Simulation summary

orthorhombic CsSe3YZn [Cmcm] / LAK / lattice constant a 4.211 Å / lattice constant b 16.113 Å / lattice constant c 11.093 Å [measured: a = 4.141, b = 15.815, c = 10.928 Å (153 K, diffraction, on the paper's own axes)]
wulfenite (PbMoO4) [I41/a] / vdW-DF-cx / lattice constant a 5.438 Å / lattice constant c 12.035 Å [measured: a = 5.436 Å (tetragonal)]
monoclinic Mo2S3 [P21/m] / PBE0 / lattice constant a 6.106 Å / lattice constant b 3.164 Å / lattice constant c 8.648 Å / cell angle β 102.58 degrees
cubic Laves phase CePt2 / HSE06+D3 / lattice constant a 7.638 Å [measured: a = 7.73 Å (polycrystal, X-ray diffraction)]
half-Heusler HfNiSn [F-43m] / BEEF-vdW / lattice constant a 6.140 Å [measured: a = 6.083 Å (quoted from Jeitschko)]
cubic Cr2MgO4 [Fd-3m] / HSE06+D3 / lattice constant a 8.267 Å [measured: a = 8.322 Å (spinel)]
monoclinic B3NaO5 [P21/c] / rev-vdW-DF2 / lattice constant a 8.909 Å / lattice constant b 11.130 Å / lattice constant c 12.131 Å / cell angle β 90.00 degrees
tetragonal F2Mg / DFT-PBE / lattice constant a 4.701 Å / lattice constant c 3.095 Å [measured: a = 4.621, c = 3.053 Å]
cubic AgI [F-43m] / PBE0 / lattice constant a 6.620 Å [measured: a = 6.473 Å (sphalerite, 298 K)]
cubic Laves phase Co2Zr / revTPSS / lattice constant a 6.810 Å [measured: a = 6.94 Å (MgCu2 type)]
orthorhombic PdS2 / DFT (r2SCAN) / lattice constant a 5.487 Å / lattice constant b 5.576 Å / lattice constant c 7.901 Å [measured: a = 5.46, b = 5.541, c = 7.531 Å (diffraction, on the paper's own axes)]
C15 Al2Yb / DFT (r2SCAN) / lattice constant a 7.816 Å [measured: a = 7.88 Å (MgCu2 type (C15))]
B1 BaTe / revTPSS / lattice constant a 7.038 Å [measured: a = 6.99 Å (rock-salt, 298 K)]
orthorhombic Cs3Cu2I5 [Pnma] / DFT-PBEsol / lattice constant a 10.054 Å / lattice constant b 11.531 Å / lattice constant c 14.135 Å [measured: a = 10.174, b = 11.653, c = 14.362 Å (diffraction, on the paper's own axes)]
tetragonal As2CuO4 [P42/mbc] / B3LYP / lattice constant a 9.199 Å / lattice constant c 5.631 Å [measured: a = 8.59, c = 5.57 Å (trippkeite, single crystal, X-ray diffraction)]
B2 YIr [Pm-3m] / vdW-DF3-opt2 / lattice constant a 3.405 Å [measured: a = 3.4 Å]
ReCl3 [R-3m] / vdW-DF2 / lattice constant a 10.704 Å / lattice constant c 19.952 Å [measured: a = 10.27, c = 20.37 Å]
Li2WO4 [R-3] / r2SCAN+D4 / lattice constant a 14.338 Å / lattice constant c 9.573 Å [measured: a = 14.376, c = 9.616 Å (powder X-ray diffraction)]
altaite (PbTe) / vdW-DF3-opt2 / lattice constant a 6.504 Å [measured: a = 6.46 Å (single crystal, 300 K)]
Cs2CO3 [P21/c] / rev-vdW-DF2 / lattice constant a 6.096 Å / lattice constant b 10.129 Å / lattice constant c 8.129 Å / cell angle β 97.62 degrees
B20 FeGe / DFT (r2SCAN) / lattice constant a 4.724 Å [measured: a = 4.7 Å (cubic B20)]
Mn4Nb2O9 [P-3c1] / hybrid DFT (HSE06) / lattice constant a 5.308 Å / lattice constant c 14.313 Å [measured: a = 5.324, c = 14.322 Å (powder, 295 K, X-ray diffraction)]
NaOsO3 [Pnma] / HSE06+D3 / lattice constant a 5.332 Å / lattice constant b 7.503 Å / lattice constant c 5.273 Å [measured: a = 5.338, b = 5.383, c = 7.582 Å (orthorhombic perovskite, single crystal, Pbnm setting, single-crystal XRD, on the paper's own axes)]
orthorhombic MnO3Tb [Pnma] / DFT-PBE / lattice constant a 5.944 Å / lattice constant b 7.369 Å / lattice constant c 5.297 Å [measured: a = 5.831, b = 7.403, c = 5.297 Å (diffraction, on the paper's own axes)]
scheelite-type INaO4 [I41/a] / HSE06+D3 / lattice constant a 5.267 Å / lattice constant c 11.674 Å [measured: a = 5.34, c = 11.956 Å (scheelite, 303 K, X-ray powder diffraction)]
orthorhombic BaIn2La2Se7 [Pbam] / revPBE / lattice constant a 12.424 Å / lattice constant b 13.234 Å / lattice constant c 4.268 Å
Ag2MoO4 [Fd-3m] / optB86b-vdW / lattice constant a 9.306 Å [measured: a = 9.26 Å (spinel)]
Er2CdS4 [Fd-3m] / DFT-PBEsol / lattice constant a 11.051 Å [measured: a = 11.135 Å (spinel)]
monoclinic GdH2NO5 [P21] / rev-vdW-DF2 / lattice constant a 6.318 Å / lattice constant b 3.724 Å / lattice constant c 7.729 Å / cell angle β 96.52 degrees
Magnéli phase O9V5 / B3LYP / lattice constant a 5.544 Å / lattice constant b 6.991 Å / lattice constant c 8.492 Å / cell angle α 70.79 degrees / cell angle β 75.08 degrees / cell angle γ 72.18 degrees [measured: a = 5.47 Å (four-circle X-ray diffraction, on the paper's own axes)]
orthorhombic Cd4I3P2 [Pbca] / OFR2 / lattice constant a 12.553 Å / lattice constant b 12.944 Å / lattice constant c 12.653 Å [measured: a = 12.654, b = 12.89, c = 12.725 Å (diffraction, on the paper's own axes)]
tetragonal Rh2SnV [I4/mmm] / rVV10 / lattice constant a 4.109 Å / lattice constant c 7.453 Å [measured: a = 4.062, c = 7.291 Å (tetragonally distorted Heusler)]